DFT (PBEsol) gives monoclinic Li2GeSe3 (Cc) a conduction-band effective mass of 0.33 m₀.

PET-MAD-S 1.6 (machine-learned potential) gives monoclinic Pt3Ag2 (C2/m) a softest optical mode frequency at q = 0 (negative if unstable) of 79.31 1/cm.

DFT (PBE) gives a monoclinic LuNbO4(001) slab (P2/c) (slab thickness = 10.5 Å) a valence band maximum below the vacuum level of 7.34 eV.

DFT (r2SCAN) gives the (001) surface of Ta3N5 (Cmcm) (5.2 Å film) a theoretical smallest direct gap of 1.113 eV.

DFT (PBE) predicts that rhombohedral GaAlSe3 (R32) has a ΔH_f of -0.58 eV/atom.

DFT (PBE) predicts that the (001) surface of Zr2TiN3 (I4/mmm) (13.5 Å film) has a surface energy σ of 1.10 J/m².

DFT-LDA predicts that orthorhombic Ag3In4 (Amm2) has a ΔH_f of -0.01 eV/atom.

B3LYP predicts that a wolframite-type ScTaO4(010) slab (slab thickness = 11.3 Å) has a theoretical band gap E_g of 5.93 eV.

hybrid DFT (HSE06) gives Au_Zn in rhombohedral ZnTlGaO4 (R3m) (1/4 substitution) (remark: doubtful: the moment doesn't fit the electron count, so bands are partly filled on this k-mesh) a theoretical maximum gap around the Fermi energy of 0.242 eV, a theoretical HOMO-LUMO energy gap ΔE_HL of 0.000 eV, a total spin magnetic moment of the cell of 0.748 μ_B and a largest local spin magnetic moment μ_spin of 0.398 μ_B.

DFT (PBE) predicts that the (100) surface of In3Ga2 (I4/mmm) (6.9 Å film) has an average distance from each atom to its closest neighbor of 3.023 Å, a slab thickness d between the centres of the outermost atoms of 5.182 Å and a shortest interatomic distance of 2.699 Å.

DFT (PBEsol) predicts that Vac_Ti[0] (site 1 of 3) in orthorhombic Ti5V3Si8 (Cmmm) (pure-element reservoirs, 32-atom supercell) has a defect formation energy of 1.69 eV.

As measured, NbC (Fm-3m) has a work function of 4.1 eV. DFT-LDA predicts that a rock salt NbC(001) slab (Fm-3m) (slab thickness = 4.4 Å) has an E_vac − E_F of 3.73 eV.